{"formula": "tetragonal CdAl2GeN4", "sg": "No. 82", "xc": "r2SCANh", "atomic volume [Å³ per atom]": 12}
{"formula": "tetragonal K3Co2F7", "sg": "No. 139", "xc": "DFT-r2SCAN", "atomic volume [Å³ per atom]": 14}
{"formula": "trigonal LiScZn2Sn2", "sg": "No. 156", "case": "NM calculation", "xc": "DFT-r2SCAN", "atomic volume [Å³ per atom]": 20}
{"formula": "hexagonal GdIr5", "sg": "No. 191", "xc": "DFT-r2SCAN", "atomic volume [Å³ per atom]": 17}
{"formula": "orthorhombic Cs3Au3As2", "sg": "No. 63", "xc": "DFT-r2SCAN", "atomic volume [Å³ per atom]": 35}
{"formula": "high cristobalite (silica)", "xc": "DFT-r2SCAN", "atomic volume [Å³ per atom]": 17, "lab value": "volume = 15.04 Å³/atom (diffraction)"}
{"formula": "rhombohedral ErAlN2", "sg": "No. 166", "xc": "DFT-r2SCAN", "atomic volume [Å³ per atom]": 11}
{"formula": "cubic YCu", "sg": "No. 221", "xc": "DFT-r2SCAN", "atomic volume [Å³ per atom]": 21}